Simulation summary

Calculations on tetragonal HfTi2O6 in I41/amd with r²SCAN yield a cell volume per atom of 12 Å³ per atom.

With r²SCANh, we obtain for Cu2HgIn2S5 in Cm a cell volume per atom of 22 Å³ per atom.

With r²SCAN, we obtain for cubic CsMnN2 in Fd-3m a cell volume per atom of 16 Å³ per atom.

With r²SCAN, we obtain for a (1 1 3)-oriented surface of triclinic Ni6V2O9 in P-1 an E_surf of 1.1 J/m2.

With r²SCAN, we obtain for the (10-11) surface of ErIr2Al3 in P6/mmm an E_surf of 1.7 J/m2.

Calculations on a neutral N vacancy defect (Vac_N) in hexagonal Ba9Ge3N10 in P63/m (N-rich) with r²SCAN yield a defect formation energy of -0.8 eV.

Calculations on cubic Cs2KLaH6 in Fm-3m with HSE yield a calculated band gap of 3.3 eV.

Calculations on Ba2Zr2TiO8 in Cm with r²SCAN yield a rigidity modulus of 72 GPa and a modulus of elasticity of 187 GPa.

With r²SCAN, we obtain for trigonal BaAl2C2 in P-3m1 a rigidity modulus of 91 GPa and a modulus of elasticity of 215 GPa.

Calculations on cubic KCu3S2 in Fd-3m with HSE yield a calculated min. direct gap of 2.60 eV. Experimentally, KCu3S2 (C2/m) has a band gap of 1.46 eV (powder, UV-vis absorption).

With r²SCAN+rVV10, we obtain for CuMo3Te4 in P-1 a rigidity modulus of 27 GPa and a modulus of elasticity of 72 GPa.

With r²SCAN, we obtain for a neutral Ta vacancy in Ta49Ni11Si12 in P422 (Ta-rich) a defect formation energy of 0.1 eV.

Calculations on tetragonal K3ZnH5 in I4/mcm with an optimally tuned hybrid (PBE-based, with a spin-orbit correction) yield a calculated optimally tuned hybrid-functional separation between the lowest direct gap and the fundamental gap of 0.04 eV.

With r²SCAN+rVV10, we obtain for a (1 0 2)-oriented surface of monoclinic NaSbSe2 in P21/c an E_surf of 0.3 J/m2.

With r²SCAN+rVV10, we obtain for orthorhombic Cs36TlBr39 in Pmm2 a heat of formation of -2.0 eV atom⁻¹.

Calculations on SbO(SO4)F in P21/c with r²SCAN+rVV10 yield an electron effective mass for density of states calculations of 0.48 m0, a m*_DOS,h of 14.74 m0, a minimum energy separation to the next conduction band for states near the CBM of 1.02 eV, a m*e along the lightest axis of 0.40 m0, a maximum directional electron effective mass of 0.57 m0 and an energy separation between the CBM and the opposite-spin conduction band edge of 0.00 eV.

Calculations on monoclinic RbKPdTeO5 in P21/m with r²SCAN yield a calculated band gap of 1.9 eV.

Calculations on a (0001)-oriented surface of trigonal Pt8Sb in P-3m1 with r²SCAN yield an E_surf of 1.0 J/m2.

Calculations on La3SmNi4 in P3m1 with r²SCAN yield a D_calc of 6.53 g/cc, an E_hull (compound itself excluded from the hull) of 36 meV/atom and an electronic DOS g(EF) of 1.10 per eV per atom.

Calculations on a (1 0 1)-oriented surface of orthorhombic Ba2PtAu2 in Cmce with r²SCAN yield a work function φ of 2.5 eV.

Calculations on a (3 1 1)-oriented surface of monoclinic Sc3C2 in C2/m with r²SCAN yield an E_surf of 1.2 J/m2.

Calculations on a (1 1 0)-oriented surface of monoclinic Cu2CdGe3S8 in P2 (another cut) with r²SCAN (remark: may be polar) yield an E_surf of 0.5 J/m2.

With r²SCAN+rVV10, we obtain for tetragonal NaLa4GaS8 in I-4 a D_calc of 4.50 g/cc, an E_hull (compound itself excluded from the hull) of 141 meV/atom and a cohesive energy of the solid of 5.27 eV atom⁻¹.

With r²SCAN+rVV10, we obtain for Mn3In2Cl8 in C2/m a heat of formation of -1.4 eV atom⁻¹.

With GGA-PBEsol, we obtain for DyRuB2 in Pnma (remark: 4f moments left out) a total magnetic moment per atom of 0.0 μ_B/atom.

With r²SCAN, we obtain for cubic WGa4 in Im-3m a D_calc of 7.70 g/cc, an E_hull (compound itself excluded from the hull) of -91 meV/atom, a cohesive energy of the solid of 3.96 eV atom⁻¹ and an electronic DOS g(EF) of 0.04 per eV per atom.

Calculations on monoclinic HfNTe in P2/c with r²SCAN yield a cell volume per atom of 25 Å³ per atom.

Calculations on monoclinic Na9CaZr24N36 in Pm with r²SCAN yield a D_calc of 5.22 g/cc, an E_hull (compound itself excluded from the hull) of 35 meV/atom, a cohesive energy of the solid of 6.18 eV atom⁻¹ and an electronic DOS g(EF) of 0.22 per eV per atom.

With r²SCAN, we obtain for cubic Ca3Y2Ti3O12 in Ia-3d a calculated band gap of 4.5 eV.

With r²SCAN, we obtain for B2 ScIr a D_calc of 11.88 g/cc, an E_hull (compound itself excluded from the hull) of -122 meV/atom, a cohesive energy of the solid of 6.70 eV atom⁻¹ and an electronic DOS g(EF) of 0.19 per eV per atom.

Calculations on the (10-12) surface of Mg6PtHf5I36 in P321 with r²SCAN yield an E_surf of 0.1 J/m2.

With HSE, we obtain for Sc2WO6 in P2/c a calculated band gap of 4.7 eV.